First-principles data

## Ir$_{4}$CuPd$_{5}$ (P2/m)
AM05 results
remark: doubtful: it includes the strain energy of another functional's geometry
energy of mixing ΔE$_{mix}$ (reference states: Ir$_{2}$Pd$_{3}$ and Ir$_{2}$Cu$_{3}$, both in space group R$\bar{3}$m): -19.62 meV atom⁻¹

## Sr$_{2}$RhAg (P4/mmm)
DFT (r2SCAN) results
enthalpy of formation: -0.2 eV/atom

## HfGeTe (P4/nmm)
hybrid DFT (HSE06) results
calculated electronic band gap: 0.0 eV

## ZnTlAlSe$_{3}$Te (P1)
DFT (r2SCAN) results
lowest q = 0 optical phonon frequency ν$_{opt}$ (minus sign if imaginary): 56.27 cm⁻¹

## Zr₄CuSnC₂ (P6̄m2, No. 187)
DFT (PBEsol) results
enthalpy of formation: -0.7 eV/atom

## ordered Mg$_{0.2}$Hg$_{0.8}$S$_{0.8}$Se$_{0.2}$ (R3m), +1.6% biaxial strain in (0001), no Poisson relaxation
DFT (PBEsol) results
strain energy per atom: 5.222 meV atom⁻¹
average of the two in-plane principal stresses (tension taken as positive): 1.986 GPa

## AlB2-type MnB2 (P6/mmm), -0.75% uniaxial strain along [1-100]
MS2 results
electronic DOS in a window of about ±0.4 eV centered on the Fermi energy: 0.183 states/eV per atom
largest local spin magnetic moment μ$_{spin}$: 2.770 μ_B
experimental value: unstrained MnB2 (P6/mmm): ordered moment 2.6 μB (powder, for Mn, neutron diffraction)

## IrNiGeSi (Pmc21)
DFT (PBEsol) results
volume: 14 Å³/atom

## ceria (cerium(IV) oxide) (Fm$\bar{3}$m)
PBE0 results
volume: 13 Å³/atom
experimental value: volume 13.20 Å³/atom (diffraction)

## BaN6 (Fddd)
DFT (PBEsol) results
remark: without LO-TO splitting
highest-frequency Γ mode without LO–TO splitting: 2151 cm⁻¹

## Sr$_{4}$GeTeI$_{2}$ (P2/m), uniaxial [100] strain of -3%
DFT (r2SCAN) results
remark: without LO-TO splitting
highest-frequency Γ mode without LO–TO splitting: 169 cm⁻¹

## Si$_{2}$CSn (Fmm2), under biaxial strain of +3% in the (010) plane
BEEF-vdW results
lowest q = 0 optical phonon frequency ν$_{opt}$ (minus sign if imaginary): 139.2 cm⁻¹